PBEsol predicts that Ag2CdGeTe4 in I-42m (-1.5% uniaxial strain along [100]) has an atomic volume of 31.2 A^3/atom.
LDA gives C20H18 in C2 a calculated direct gap Eg,dir of 3.047 eV.
HSE06 gives BaCdGa2Zn in Imm2 a calculated Eg of 0.00 eV.
MACE-MPA-0 (machine-learned potential) gives BaNiO2 in Cmcm (+2.4% biaxial strain in the (100) plane) an atomic volume of 17.3 A^3/atom. In experiments on unstrained BaNiO2 (Cmcm), the volume is 15.58 Å³/atom (diffraction).
r²SCAN predicts that B6Co2HfTi in C2/m has a lattice parameter along the a axis of 17.60 angstrom, a b lattice parameter of 3.218 angstrom, a unit-cell edge length c of 6.103 angstrom, a crystal density of 7.864 g/cm³, an average distance from each atom to its closest neighbor of 1.931 angstrom and a β (conventional cell) of 90.01 degrees.
rev-vdW-DF2 predicts that S2Sn in P2_1/c has an atomic volume of 27.0 A^3/atom.
optB86b-vdW gives FePd3Pt5 in Imm2 (no spin) (remark: doubtful: it includes the strain energy of another functional's geometry) an energy relative to the ferromagnetically initialized state of 1311 meV per Fe atom.
LDA predicts that C2N2O6Se2 in C2/c (on the lattice of C2N2O6S2) has a me* of 1.18 m0.